With r²SCAN, we obtain for Ca₃AlP₃ (Pnma) an E_form of -1.28 eV per atom.
Calculations on BaSrCuSi (Pmmn) with r²SCAN yield an E_form of -0.29 eV per atom.
With r²SCAN, we obtain for ErCuH (R3̄m) an E_form of -0.39 eV per atom.
With r²SCAN, we obtain for MgTa₂O₆ (P3̄1m) an E_form of -3.05 eV per atom.
With r²SCAN, we obtain for CsPt₂P₂ (I4/mmm) an E_form of -0.58 eV per atom.
Experimentally, LiCl(H2O)1 (phase not stated) has a formation enthalpy of -1.4771 eV/atom (298 K). With r²SCAN, we obtain for LiCl·H₂O (Pmma) an E_form of -1.47 eV per atom.
With r²SCAN+rVV10, we obtain for (H3O)Cl (R3m) an E_form of -0.97 eV per atom.
Calculations on α-CdCrO₄ with r²SCAN yield an E_form of -1.71 eV per atom.
Calculations on strontium-intercalated graphite (SrC₆) with r²SCAN+rVV10 yield an E_form of -0.10 eV per atom.
Calculations on K₂Ag₂GeS₄ (Fddd) with r²SCAN yield an E_form of -0.80 eV per atom.
Calculations on PrPdCu4 (F-43m) with BEEF-vdW yield an E_form of -0.31 eV per atom.
With GGA-PBEsol, we obtain for Co₂BeSi (Fm3̄m) an E_form of -0.67 eV per atom.
With r²SCAN, we obtain for CsNaPd₄Ge₄ (Pmc2₁) an E_form of -0.45 eV per atom.
With r²SCAN, we obtain for BaSnN₂ (I4̄2d) an E_form of -0.44 eV per atom.
With r²SCAN, we obtain for LiSiON (P4₂/m) an E_form of -2.01 eV per atom.
With r²SCAN, we obtain for YCuGe (P63/mmc) an E_form of -0.77 eV per atom.
Experimentally, InTe (I4/mcm) has a formation enthalpy of -17.2 kcal/mol, or -0.373 eV/atom (298 K). With GGA-PBE, we obtain for InTe (Fm-3m) an E_form of -0.29 eV per atom.
Measurements on Ca3Sb2 (La2O3 type (D5_2), P-3m1) find a formation enthalpy of -728 kJ/mol, or -1.51 eV/atom (298 K). Calculations on Ca3Sb2 (Pnma) with r²SCAN yield an E_form of -1.20 eV per atom.
Calculations on ScAl₂Te₄ (R3̄m) with r²SCAN+rVV10 yield an E_form of -0.75 eV per atom.
Calculations on BeAl₂Se₄ (I4̄) with r²SCAN+rVV10 yield an E_form of -0.99 eV per atom.
As measured, PdCu (Pm-3m) has a formation enthalpy of -25.3 kJ/mol. With GGA-PBE, we obtain for CsCl-type PdCu an E_form of -0.12 eV per atom.
Calculations on Cs₂PdI₄ (P4/mmm) with r²SCAN+rVV10 yield an E_form of -1.11 eV per atom.
Calculations on SrAlSiN₃ (Cc) with r²SCAN yield an E_form of -1.47 eV per atom.
With r²SCAN, we obtain for PaCF (R-3m) an E_form of -2.03 eV per atom.